crystal, symmetry, system, functional, result, measured
VTi2C2N, "P-3m1, No. 164", -, PBEsol, density 5.497 g/cm³; mean distance to the nearest neighbour 2.094 Å; lattice constant a 2.981 Å; lattice constant c 7.248 Å; mean distance from the V site to its 6 nearest neighbours 2.081 Å, -
La2LuAlO6, "R3, No. 146", -, PBE, density 6.741 g/cm³; mean distance to the nearest neighbour 2.083 Å; lattice constant a 5.675 Å; lattice constant c 15.26 Å; mean distance from the La site to its 6 nearest neighbours 2.463 Å, -
Ag2CdSiSe4, "Fmm2, No. 42", -, PBEsol, density 5.579 g/cm³; mean distance to the nearest neighbour 2.421 Å, -
cubic Mg2Si, -, -, PBEsol, density 2.014 g/cm³; mean distance to the nearest neighbour 2.739 Å; lattice constant a 6.324 Å; mean distance from the Si site to its 8 nearest neighbours 2.739 Å, "density 1.95 g/cm³, a = 6.338 Å"
SnO2, I-4, -, PBE, density 3.462 g/cm³; mean distance to the nearest neighbour 1.964 Å; lattice constant a 9.989 Å; lattice constant c 5.796 Å; mean distance from the Sn site to its 4 nearest neighbours 1.965 Å, "SnO2 (rutile, P42/mnm): density 6.85 g/cm³"
ordered Cr2Ga0.5Al0.5B2, "Cmmm, No. 65", -, PBEsol, density 6.236 g/cm³; mean distance to the nearest neighbour 2.008 Å; lattice constant a 2.907 Å; lattice constant b 10.94 Å; lattice constant c 5.825 Å; mean distance from the Cr site to its 6 nearest neighbours 2.157 Å, -
Li2Mg, Fd-3m, -, LDA, density 1.135 g/cm³; mean distance to the nearest neighbour 2.858 Å; lattice constant a 7.645 Å; mean distance from the Mg site to its 16 nearest neighbours 3.205 Å, -
CuPF4, "R-3m, No. 166", -, r2SCAN, density 3.929 g/cm³; mean distance to the nearest neighbour 1.872 Å; lattice constant a 4.012 Å; lattice constant c 15.51 Å; mean distance from the P site to its 8 nearest neighbours 2.242 Å, -
RuCo3PtSi10, "Imm2, No. 44", -, r2SCAN, density 6.136 g/cm³; mean distance to the nearest neighbour 2.316 Å; lattice constant a 3.800 Å; lattice constant b 5.588 Å; lattice constant c 19.21 Å; mean distance from the Pt site to its 8 nearest neighbours 2.480 Å, -
ordered Cd0.5Zn0.5SnO3, "R3, No. 146", -, PBE, density 6.665 g/cm³; mean distance to the nearest neighbour 2.088 Å; lattice constant a 5.478 Å; lattice constant c 14.70 Å; mean distance from the Cd site to its 6 nearest neighbours 2.367 Å, -
L12 Pt3Ga, -, -, PBEsol, density 18.49 g/cm³; mean distance to the nearest neighbour 2.750 Å; lattice constant a 3.889 Å; mean distance from the Pt site to its 12 nearest neighbours 2.750 Å, "a = 3.892 Å (γ', AuCu3 type)"
ordered Ga0.25Sc0.75N, "Pm, No. 6", -, PBE, density 4.133 g/cm³; mean distance to the nearest neighbour 2.080 Å; lattice constant a 4.544 Å; lattice constant b 3.622 Å; lattice constant c 6.363 Å; β of the conventional cell 90.02 °, -
K2Ge2CS, P3m1, -, PBE, density 3.432 g/cm³; mean distance to the nearest neighbour 2.555 Å; lattice constant a 3.488 Å; lattice constant c 12.28 Å; mean distance from the Ge site to its 3 nearest neighbours 2.297 Å, -
Mg2C2O3Te3, "C2, No. 5", -, PBE, density 3.439 g/cm³; mean distance to the nearest neighbour 1.691 Å; lattice constant a 8.891 Å; lattice constant b 8.575 Å; lattice constant c 6.381 Å; β of the conventional cell 91.83 °, -
Li2ZnTaO4, "P-6m2, No. 187", -, PBE, density 5.926 g/cm³; mean distance to the nearest neighbour 1.961 Å; lattice constant a 3.504 Å; lattice constant c 8.544 Å; mean distance from the Ta site to its 5 nearest neighbours 1.989 Å, -
TiSiO4, "Cmmm, No. 65", -, PBE, density 4.138 g/cm³; mean distance to the nearest neighbour 1.840 Å; lattice constant a 6.295 Å; lattice constant b 6.360 Å; lattice constant c 2.805 Å; mean distance from the Si site to its 6 nearest neighbours 1.823 Å, -
RePtS4, "P2/m, No. 10", -, PBE+D3(BJ), density 8.090 g/cm³; mean distance to the nearest neighbour 2.380 Å; lattice constant a 4.992 Å; lattice constant b 3.316 Å; lattice constant c 6.323 Å; β of the conventional cell 92.24 °, -
SrMgTi2O6, I4mm, -, PBE, density 3.744 g/cm³; mean distance to the nearest neighbour 1.943 Å; lattice constant a 5.342 Å; lattice constant c 9.440 Å; mean distance from the Mg site to its 12 nearest neighbours 2.712 Å, -
CuAu-ordered Ga0.5In0.5Sb, -, -, PBEsol, density 5.633 g/cm³; mean distance to the nearest neighbour 2.706 Å; lattice constant a 4.463 Å; lattice constant c 6.334 Å; mean distance from the Sb site to its 4 nearest neighbours 2.738 Å, -
hcp Pt, -, -, PBEsol, density 21.42 g/cm³; mean distance to the nearest neighbour 2.725 Å; lattice constant a 2.725 Å; lattice constant c 4.704 Å; shortest distance from Pt to another atom 2.725 Å, "Pt (cubic, Fm-3m): density 21450 kg/m³ (293 K)"
ordered MgS0.25Se0.25Te0.5, "Aem2, No. 39", -, PBEsol, density 3.382 g/cm³; mean distance to the nearest neighbour 2.556 Å; lattice constant a 8.680 Å; lattice constant b 8.660 Å; lattice constant c 12.11 Å, -
NbCoSn, F-43m, +0.75% biaxial strain in the (001) plane, PBEsol, density 8.699 g/cm³; mean distance to the nearest neighbour 2.560 Å; shortest distance from Co to its first shell of neighbours 2.560 Å; longest distance from Co to its first shell of neighbours 2.560 Å; strain normal to the (001) plane -0.458 %, "unstrained NbCoSn (half-Heusler, F-43m): density 8.51 g/cm³ (polycrystal, 99.86% dense, spark plasma sintered, Archimedes)"
ordered In1.5Ga0.5O3, "R32, No. 155", "R32 ordered phase, 38% dissimilar pairs", PBE, density 6.868 g/cm³; mean distance to the nearest neighbour 2.074 Å; lattice constant a 5.440 Å; lattice constant c 28.88 Å, -
La3Ge2N3O4, "I-4m2, No. 119", -, PBE, density 7.121 g/cm³; mean distance to the nearest neighbour 2.146 Å; lattice constant a 3.842 Å; lattice constant c 21.10 Å; mean distance from the Ge site to its 5 nearest neighbours 1.926 Å, -